Simulation summary

OFR2 predicts that Sn<sub>3</sub>Ge<sub>2</sub>Si (space group P3m1) has an average DOS within approximately ±0.2 eV of the Fermi level of 0.015 states/eV per atom. HISS gives Cs<sub>2</sub>NaCdF<sub>6</sub> (space group Fm-3m) (remark: doubtful: the cell's symmetry or starting geometry may have kept it from a lower structure) an average DOS within approximately ±0.2 eV of the Fermi level of 0.843 states/eV per atom. r2SCAN+SOC gives Mg<sub>2</sub>ScAu (space group P4mm) an average DOS within approximately ±0.2 eV of the Fermi level of 0.417 states/eV per atom. HSE06 gives Ta<sub>5</sub>Rh (space group P4/mmm) (-2% (001) biaxial strain) an average DOS within approximately ±0.2 eV of the Fermi level of 0.605 states/eV per atom and a mean in-plane stress σ<sub>∥</sub> (positive = tensile) of -6.185 GPa. HSE06 gives Y3Fe2Mg (space group P4/mmm) (remark: doubtful: it relaxed to a cell whose proportions differ from the given one's by over 8%) an average DOS within approximately ±0.2 eV of the Fermi level of 0.482 states/eV per atom, a spin polarization near the Fermi level of 14.75 %, a G<sub>H</sub> of 32.50 GPa, a Young's modulus (Voigt–Reuss–Hill average) of 80.51 GPa, an elastic constant C<sub>11</sub> of 85.44 GPa and an elastic constant C<sub>12</sub> of 41.13 GPa. LDA predicts that In<sub>4</sub>NAs<sub>3</sub> (space group Amm2) (-1.5% (001) biaxial strain) has an average DOS within approximately ±0.2 eV of the Fermi level of 0.162 states/eV per atom. AM05 predicts that YHf<sub>2</sub>N<sub>3</sub> (space group P-3m1) has an average DOS within approximately ±0.2 eV of the Fermi level of 0.250 states/eV per atom. rev-vdW-DF2 predicts that Ta<sub>2</sub>ZrMoP<sub>4</sub> (space group Pmm2) has an average DOS within approximately ±0.2 eV of the Fermi level of 0.276 states/eV per atom. r2SCAN predicts that ZrGe<sub>2</sub> (space group Fddd) has an average DOS within approximately ±0.2 eV of the Fermi level of 0.311 states/eV per atom, an unscreened plasma energy averaged over polarisation directions of 5.457 eV and a direction-averaged ρλ of 13.86 10⁻¹⁶ Ω m². BEEF-vdW predicts that Ta<sub>3</sub>Rh<sub>5</sub> (space group Cmmm) (+0.8% (001) biaxial strain) has an average DOS within approximately ±0.2 eV of the Fermi level of 0.856 states/eV per atom, an E(ε) − E(0) of 1.375 meV per atom and a mean in-plane stress σ<sub>∥</sub> (positive = tensile) of 1.901 GPa. r2SCAN gives CuAl2-type FeGe<sub>2</sub> (under uniaxial strain of -2.4% in the [001] direction) an average DOS within approximately ±0.2 eV of the Fermi level of 0.390 states/eV per atom, a spin polarization near the Fermi level of -5.47 %, a maximum atom-resolved spin moment of 1.946 Bohr magnetons, an E(ε) − E(0) of 6.821 meV per atom and a uniaxial stress (+ tensile, − compressive) of -6.658 GPa. Experimentally, unstrained FeGe2 (tetragonal Al2Cu type, I4/mcm) has an ordered moment of 1.2 μB (for Fe). r2SCAN predicts that Mg<sub>3</sub>SnSe<sub>4</sub> (space group P4/mmm) (lattice fixed to that of Mg<sub>3</sub>SnS<sub>4</sub>) has an average DOS within approximately ±0.2 eV of the Fermi level of 0.020 states/eV per atom. PBEsol gives Al<sub>4</sub>AsSbBi<sub>2</sub> (space group P2/m) (remark: doubtful) an average DOS within approximately ±0.2 eV of the Fermi level of 0.468 states/eV per atom. HSE06 predicts that Ni<sub>3</sub>Ga<sub>2</sub>Al (space group P4/mmm) has an average DOS within approximately ±0.2 eV of the Fermi level of 0.313 states/eV per atom. HSE06 predicts that Ba4PtP (space group P2/m) (-0.5% biaxial strain in the (010) plane) has an average DOS within approximately ±0.2 eV of the Fermi level of 0.525 states/eV per atom. r2SCAN predicts that SnGe<sub>2</sub>C<sub>2</sub> (space group Imm2) has an average DOS within approximately ±0.2 eV of the Fermi level of 0.158 states/eV per atom. N12 gives Sc<sub>2</sub>AlN (space group P6<sub>3</sub>/mmc) an average DOS within approximately ±0.2 eV of the Fermi level of 0.563 states/eV per atom. PBEsol predicts that InAlNSb (space group P2221) has an average DOS within approximately ±0.2 eV of the Fermi level of 0.469 states/eV per atom. LDA predicts that Y<sub>4</sub>GaSi<sub>3</sub> (space group Cm) has an average DOS within approximately ±0.2 eV of the Fermi level of 0.625 states/eV per atom. AM05 gives SrCdO2 (space group P4/mmm, tetragonal) (in the unit cell of SrCuO2) an average DOS within approximately ±0.2 eV of the Fermi level of 0.152 states/eV per atom and a ⟨v<sub>F</sub>⟩ of 6.340 10⁵ m/s. rev-vdW-DF2 gives ScTi3Ag4 (space group I4mm) (on the lattice of Zr3ScAg4) an average DOS within approximately ±0.2 eV of the Fermi level of 0.795 states/eV per atom. LDA gives TaSe<sub>2</sub> (space group R-3m) an average DOS within approximately ±0.2 eV of the Fermi level of 0.564 states/eV per atom and a ⟨v<sub>F</sub>⟩ of 4.807 10⁵ m/s. r2SCAN predicts that ScSi<sub>2</sub> (space group Cmcm) (lattice fixed to that of ScGe<sub>2</sub>) has an average DOS within approximately ±0.2 eV of the Fermi level of 0.388 states/eV per atom. HSE06 gives Ag<sub>5</sub>Sn (space group R32) (lattice fixed to that of Pd<sub>5</sub>Sn) an average DOS within approximately ±0.2 eV of the Fermi level of 0.198 states/eV per atom.